First-principles data

HgInO in Cmme / r²SCAN+rVV10 (remark: doubtful: it includes the strain energy of another functional's geometry) / E_f -0.2 eV atom⁻¹
Al8Ru2Ni3Rh3 in P4/mmm, P4/mmm chemical order, 83% hetero-pairs / HSE03+SOC (remark: doubtful: it includes the strain energy of another functional's geometry) / configurational energy relative to the ordered P4/mmm structure containing 50% unlike pairs 22.63 meV per atom
SnTa2S4Se2 in P3m1 / rev-vdW-DF2 / atomic volume 22 A^3/atom
graphite (C) in P6_3/mmc / HISS / computed band gap 0.0 eV [measured: band gap 0.0 eV (graphite, 0 K)]
Nb2SSeTe2 in P3m1, P3m1 chemical order, 31% hetero-pairs / r²SCAN+D3(BJ) / atomic volume 24 A^3/atom
ScAgF4 in P4/mmm / r2SCAN (remark: doubtful) / hole effective mass (harmonic mean over directions) 4.720 m_e
RuKRb2F6 in Fm-3m / r²SCAN+SOC (remark: doubtful: the average over energy may be far from the value at the Fermi level itself, and can even change the other way) / density of states within about 0.2 eV of the Fermi energy 0.720 states/eV per atom
VGe2 in P6222 / optB86b-vdW / computed band gap 0.0 eV
Pt3Co in Pm-3m, uniaxial strain ε = -1.5% along [110] / PBEsol / largest on-site spin moment 1.892 μ_B / uniaxial stress σ (positive in tension) -5.270 GPa [measured: unstrained Pt3Co (L1_2 ordered, Pm-3m): ordered moment 1.64 μB (for Co, bulk, chemically ordered, polarized neutron scattering)]
Ni3Mo in Pmmn / r2SCAN / a-axis length 4.198 angstrom / cell parameter along the b axis 4.977 angstrom / lattice parameter c 4.419 angstrom / theoretical density 9.785 g/cm³ / average nearest-neighbour interatomic distance 2.482 angstrom / shortest Ni–neighbor distance in the first coordination shell 2.474 angstrom [measured: a = 5.06 Å (oP8, on the paper's own axes)]
Ti2WSi3 in Amm2 / PET-OMat-S (machine-learned potential) / E_f -0.4 eV atom⁻¹
ZrHgCu2S2Te2 in C2, uniaxial strain ε = -0.75% along [001] / PBEsol / atomic volume 25 A^3/atom
CH3GeNO in Pnma, under 2 GPa / r²SCAN+D3(BJ) / atomic volume 11 A^3/atom
CoZrHf2 in Cmc2_1, uniaxial strain ε = -2.4% along [100] / HSE06 / computed band gap 0.0 eV
C2H9N4Se4P in Cc / HISS / computed band gap 3.6 eV
Zn2Hg2SeTe3 in P3m1 / SevenNet-0+D3(BJ) (machine-learned potential) / bulk elastic modulus 46 GPa
Ca2MgGeN in P4/mmm / r2SCAN / theoretical density 3.216 g/cm³ / average nearest-neighbour interatomic distance 2.438 angstrom / a-axis length 4.919 angstrom / lattice parameter c 4.078 angstrom / mean distance between the germanium site and the 12 closest atoms 3.289 angstrom
Ga6Os6Mn in Immm, constrained to the MnFe6Ga6 lattice / r2SCAN / average nearest-neighbour interatomic distance 2.518 angstrom / mean distance between the osmium site and the 10 closest atoms 2.532 angstrom
RuAsSe in P2_1 / PET-OMat-S (machine-learned potential) / E_f -0.4 eV atom⁻¹
C7H4Cl2O in P2_1, biaxial ε∥ = -1.5%, (001) plane / r²SCAN+D4 / electron effective mass m* 3.64 m_e
CuLi3Br6 in R3 / HSE06 / theoretical density 4.014 g/cm³ / average nearest-neighbour interatomic distance 2.567 angstrom / a-axis length 6.664 angstrom / lattice parameter c 18.19 angstrom / mean distance between the bromine site and the 4 closest atoms 2.680 angstrom
Fe4WV5 in P4/mmm / PET-OMat-S (machine-learned potential) / atomic volume 13 A^3/atom
Pb5Si8C in R3m / PBEsol / density of states within about 0.4 eV of the Fermi energy 0.430 states/eV per atom
Sn8Au2Pd3Cu in Pm / optB86b-vdW / density of states within about 0.4 eV of the Fermi energy 0.360 states/eV per atom
GaBN2 in P-6m2, under 4 GPa / r²SCAN+D3(BJ) / computed band gap 1.2 eV
BiTe2Cl4 in P-1 / HSE06+D3 / theoretical density 4.205 g/cm³ / average nearest-neighbour interatomic distance 2.657 angstrom / a-axis length 7.207 angstrom / cell parameter along the b axis 7.412 angstrom / lattice parameter c 9.234 angstrom / mean distance between the Cl site and its first-shell neighbors 2.727 angstrom
Heusler SnCo2Nb / r2SCAN / a-axis length 6.161 angstrom / theoretical density 9.357 g/cm³ / average nearest-neighbour interatomic distance 2.668 angstrom [measured: a = 6.152 Å, density 9.43 g/cm³ (AlCu2Mn type, X-ray density)]
V5Se2S2 in C2/m / r2SCAN / a-axis length 12.71 angstrom / cell parameter along the b axis 3.245 angstrom / lattice parameter c 8.879 angstrom / theoretical density 5.913 g/cm³ / average nearest-neighbour interatomic distance 2.381 angstrom / conventional-cell β 133.0 degrees
HfGeSn2Se8 in P-1, constrained to the HfZrSn2Se8 lattice / r²SCAN+D3(BJ) / average nearest-neighbour interatomic distance 2.649 angstrom / mean distance between the germanium site and the 6 closest atoms 2.613 angstrom
Hg4PbS5 in I-4m2 / AM05 / hole effective mass (harmonic mean over directions) 0.200 m_e
Au2MnSiSe4 in I-42m / PBEsol / magnetic moment per atom 0.6 μB per atom
SnCoPd in P4/nmm / PBEsol / theoretical density 10.03 g/cm³ / average nearest-neighbour interatomic distance 2.612 angstrom / a-axis length 3.844 angstrom / lattice parameter c 6.363 angstrom / mean distance between the cobalt site and the 12 closest atoms 2.683 angstrom